Simulation summary

At the an optimally tuned hybrid with spin-orbit coupling level, Ba3V2O8 (space group R-3m) (on the r2SCAN structure) shows a calculated least direct gap of 6.29 eV. Experiment gives Ba3V2O8 (R-3m) an optical gap of 4.0 eV (rhombohedral, fundamental absorption boundary, optical absorption).
At the PBE level, wulfenite (lead(II) molybdate) shows a highest phonon at Γ with LO-TO splitting of 862 cm⁻¹.
At the B3LYP level, InPS4 (space group I-4) shows a calculated least direct gap of 3.85 eV. In the lab, it shows a band gap of 3.44 eV.
According to LDA, Ba3ZnSb2O9 (space group P63/mmc) (remark: of the electrons alone, at long wavelengths) has a refractive index of 2.10 and a birefringence of 0.0337.
At the PBE level, MoOCl2 (molybdenum oxydichloride) (space group C2/m) shows a volume of 22.7 Å³ per atom.
At the vdW-DF-cx level, pyrite-type SiP2 (space group Pa-3) shows an energy of formation of -0.20 eV per atom.
At the BEEF-vdW level, β-FeB (space group Pnma) shows a bulk modulus of 251 GPa. In the lab, FeB (Pnma) shows a bulk modulus of 248 GPa (powder, X-ray diffraction in a diamond anvil cell to 24 GPa).
At the r2SCAN level, rock-salt silver(I) fluoride shows a TO phonon at Γ of 192 cm⁻¹. Experiment gives it a zone-centre TO phonon of 176 cm⁻¹ (low temperature).